| Crystal | Symmetry | Case | Theory | Remark | ω_max(Γ) [1/cm] | observed |
|---|---|---|---|---|---|---|
| PdRuF6 | R-3 | +0.5% biaxial strain in the (0001) plane | PBEsol | without LO-TO splitting | 553 | - |
| MnFe2Co3 | P2/m | - | MEAM (force field) | without LO-TO splitting | 343 | - |
| Ca2HgNP | P4/mmm | - | r2SCAN | without LO-TO splitting | 574 | - |
| Co3InAl2 | P4/mmm | - | MACE-MPA-0 (machine-learned potential) | without LO-TO splitting | 332 | - |
| Au2Ag2SnSb | R3m | - | PBEsol | without LO-TO splitting | 156 | - |
| MgBe2ZnS4 | P-42m | - | B3PW91 | without LO-TO splitting | 560 | - |
| Cs2LiGaCl6 | P-3m1 | - | r2SCAN | without LO-TO splitting | 358 | - |
| ScInGaN3 | P3m1 | - | PBEsol | without LO-TO splitting | 618 | - |
| Mg2CdZnSe4 | P-4m2 | -1% biaxial strain in the (110) plane | r2SCAN | without LO-TO splitting | 333 | - |
| CaZn2P2 | P-3m1 | - | r2SCAN | without LO-TO splitting | 303 | - |
| ScIr2RhB2 | Cmmm | - | HSE06 | without LO-TO splitting | 688 | - |
| Cs2TiF6 | P-3m1 | - | PBEsol | doubtful: two programs disagree under PBEsol; without LO-TO splitting | 577 | - |
| InAl3N3P | Pm | - | PET-OMAD-S (machine-learned potential) | without LO-TO splitting | 685 | - |
| Lu2PbI2 | R-3m | (0001) biaxial strain, ε = -2.25% | rVV10 | without LO-TO splitting | 139 | - |
| Ba2PtAu | Amm2 | - | r2SCAN | without LO-TO splitting | 106 | - |
| Ba2AgCuTe2F2 | P-4m2 | under 1 GPa | PBEsol | without LO-TO splitting | 246 | - |
| TiNb3C4 | Pm-3m | - | SevenNet-0 (machine-learned potential) | without LO-TO splitting | 497 | - |
| LuCo2BGe | I4mm | - | PBEsol | without LO-TO splitting | 505 | - |
| CsPbGaCl6 | P312 | in the unit cell of CsPbInCl6 | r2SCAN | without LO-TO splitting | 266 | - |
| CaAlGaPo4 | I222 | - | r2SCAN | without LO-TO splitting | 289 | - |
| As4SiS8 | F-43m | under 0.5 GPa | r2SCAN | without LO-TO splitting | 474 | - |
| WV2S2Se4 | Cm | - | rVV10 | without LO-TO splitting | 373 | - |
| ZrTiPbN2 | Cmcm | in the unit cell of ZrTiPbO2 | r2SCAN | without LO-TO splitting | 842 | - |
| IrIn2 | C2/m | ε_biax = +4.5% in the (001) plane, all other strains zero | PBEsol | without LO-TO splitting | 151 | - |
| FrHO | Cmc21 | - | PBEsol | without LO-TO splitting | 3303 | - |
| TiIn3 | I4/mmm | - | PET-OMAD-S (machine-learned potential) | without LO-TO splitting | 192 | - |
| InAlTe3 | P2_1/m | in the unit cell of BiAlTe3 | PBEsol | without LO-TO splitting | 364 | - |
| VSn3 | I4/mmm | - | SevenNet-0 (machine-learned potential) | without LO-TO splitting | 106 | - |
| Cs2HfBr2I4 | C2/m | on the lattice of Tl2HfBr2I4 | HSE06 | without LO-TO splitting | 204 | - |
| gamma-Mg2GeO4 | - | uniaxial [001] strain of +1.5% | PBEsol | without LO-TO splitting | 738 | unstrained Mg2GeO4 (Fd-3m): highest zone-centre phonon = 777 cm⁻¹ (powder, Raman) |
| N | C2/c | - | HSE06+D3(BJ) | doubtful: it relaxed to a cell whose proportions differ from the given one's by over 8%; without LO-TO splitting | 2557 | N2 (Pa-3): highest zone-centre phonon = 2328 cm⁻¹ (Raman) |
| SrMoF6 | P312 | - | PBEsol+U | without LO-TO splitting | 605 | - |